First-principles data

1. VMnIrNi (space group Pmmm): MACE-MPA-0 (machine-learned potential) (remark: without LO-TO splitting) highest zone-center phonon 255 cm-1
2. Na2YAuI5Br (space group P1): PET-OMat-S (machine-learned potential) (remark: without LO-TO splitting) highest zone-center phonon 184 cm-1
3. TaCoIr2 (space group I-4m2): DFT-PBEsol elastic Debye temperature 406.9 K
4. MoMn2Al (space group Fm-3m): MS2 (remark: doubtful) formation energy -0.07 eV/atom
5. GaAl2N3 (space group I4/mmm), -2.4% biaxial strain in the (001) plane, other dimensions held: ωB97X calculated smallest direct gap 10.65 eV [measured: GaAl2N3 (alloy, P63mc): band gap 4.87 eV (film, optical transmittance and reflectance)]
6. Au3AlGa2O6 (space group C2/m): evGW0@PBEsol calculated band gap 1.20 eV
7. CaPdAlSi2 (space group I-4m2): mBEEF density of states within about 0.2 eV of the Fermi level 0.211 states/eV per atom
8. Ta2MoSi2 (space group P4/mbm): r2SCAN+SOC formation energy -0.52 eV/atom
9. Cd2GeSe4 (space group I-42m), +0.8% (001) biaxial strain: DFT (LDA) volume 26.4 Å³/atom
10. Pd5SnSe2 (space group I4/mmm), +3% (001) biaxial strain: HSE06+D3(BJ) calculated band gap 0.00 eV
11. Ta3W5 (space group Pmm2): r2SCAN+SOC density of states within about 0.2 eV of the Fermi level 0.778 states/eV per atom
12. ordered PbZnS0.5Te1.5 (space group Pm): WC (remark: doubtful: it includes the strain energy of another functional's geometry) formation energy -0.34 eV/atom
13. CMo2 (space group P-3m1): optB86b-vdW density of states within about 0.4 eV of the Fermi level 0.523 states/eV per atom
14. ordered Mg0.25Cd0.75Se0.25S0.75 (space group Amm2): DFT (r2SCAN) volume 25.5 Å³/atom
15. ScCuAg2 (space group P4mm): r2SCAN+SOC formation energy -0.13 eV/atom
16. Sc2O2Se (space group P-3m1): vdW-DF3-opt2 bulk modulus 134 GPa
17. ScTiAl4 (space group F-43m), on the lattice of ScHfAl4: DFT (r2SCAN) (remark: without LO-TO splitting) highest zone-center phonon 496 cm-1
18. ordered Sc0.5Al0.5N (space group I4_1/amd), -0.75% (001) biaxial strain: optPBE-vdW volume 10.1 Å³/atom
19. Sc3Bi2S (space group Immm): DFT-PBEsol (remark: without LO-TO splitting) highest zone-center phonon 298 cm-1
20. Ge3Te4 (space group R-3m): r2SCAN+rVV10 lowest optical phonon at the zone centre (negative if imaginary) 26.02 cm⁻¹
21. TlPF6 (space group R-3): DFT-PBEsol elastic constant C33 38.77 GPa, elastic constant C44 4.29 GPa, longitudinal speed of sound in a polycrystal 2.124 km/s, transverse speed of sound in a polycrystal 1.103 km/s, elastic Debye temperature 149.3 K
22. ZnGa2O4 spinel: DFT (r2SCAN) mean lattice thermal conductivity at 300 K 25.48 W/(m K), mean lattice thermal conductivity at 300 K with a single isotope of each element 25.92 W/(m K) [measured: thermal conductivity 22.1 W/(m K) (single crystal, 295 K, laser flash diffusivity)]
23. TiTaGaC (space group P-3m1), +1.5% (0001) biaxial strain: MACE-MPA-0 (machine-learned potential) energy relative to the unstrained cell 6.316 meV/atom, mean in-plane stress, positive in tension 4.654 GPa
24. TlVBr6 (space group C2/m): vdW-DF-cx electron effective mass 1.27 m_e